DFT results

GGA-PBEsol run on CsAgOsO₄ [I-4] finished: incompressibility = 19 GPa
HSE12s run on ZrMoNbN₃ [P3m1] finished: theoretical VBM–CBM gap = 0.00 eV
PET-MAD-S 1.6 (machine-learned potential) run on Ta₂GeSi₃ [Amm2] finished: ΔEf = -0.29 eV per atom
r²SCAN run on Ta₄W [R-3m], under uniaxial strain of -1.5% in the [11-20] direction finished: a-axis length = 4.632 Å, c = 14.27 Å, crystallographic density Dx = 17.25 g/cm^3, average nearest-neighbor distance = 2.782 Å, smallest first-neighbour distance of tantalum = 2.767 Å, first-shell Ta bond distance (max.) = 3.277 Å
rVV10 run on SrIn₂I₄ [C2/m] finished: orientationally averaged effective hole mass (harmonic average) = 1.522 m₀, Hill-averaged shear modulus GH = 5.02 GPa, Hill Young's modulus EH = 13.38 GPa, Hill-averaged Poisson ratio = 0.333, polycrystalline P-wave velocity = 2.083 km s⁻¹
MACE-MPA-0 (machine-learned potential) run on YSc₂In₂N₅ [Cm], +3% (001) biaxial strain finished: atomic volume = 13.3 Å^3/atom
LDA run on AlB2-type CaSi2 [P6/mmm] finished: atomic volume = 19.3 Å^3/atom; vs experiment: CaSi2 (P-3m1): volume 22.25 Å³/atom (diffraction)
r²SCAN run on BaRuAs [P4/nmm] finished: a-axis length = 4.199 Å, c = 9.935 Å, crystallographic density Dx = 5.941 g/cm^3, average nearest-neighbor distance = 2.748 Å, smallest first-neighbour distance of ruthenium = 2.439 Å, first-shell Ru bond distance (max.) = 2.439 Å